Simulation summary

## Co3Cu [Pmmn]
SevenNet-0 (machine-learned potential) results
volume: 11.0 Å³/atom

## Y3AuZn2Al2Ga [Amm2]
r2SCAN results
volume: 20.2 Å³/atom

## CsCuAs [P-1]
r2SCAN results
volume: 31.4 Å³/atom

## Cu4C4N4Se3S [Cm]
PBEsol results
volume: 18.4 Å³/atom

## Al2SiO5 [Cmcm]
MACE-MPA-0 (machine-learned potential) results
volume: 9.5 Å³/atom
observed: Al2SiO5 (P-1): volume 9.19 Å³/atom (diffraction)

## CsErS2 [R-3m]
PBEsol results
volume: 27.7 Å³/atom

## BaYLiSe3 [P21/m]
PBEsol results
volume: 26.8 Å³/atom

## LaPSe [Pnma]
r2SCAN+rVV10 results
volume: 24.1 Å³/atom

## In2Ga3As3Sb2 [Imm2]
PET-OMat-S+D3(BJ) (machine-learned potential) results
volume: 27.5 Å³/atom

## Sc2Rh4ZnAgB [I4mm]
r2SCAN results
volume: 14.5 Å³/atom

## Ag2Al2Se3S [C2]
HSE06 results
volume: 23.8 Å³/atom

## Li3AcBi2 [P-3m1]
HSE06 results
volume: 25.7 Å³/atom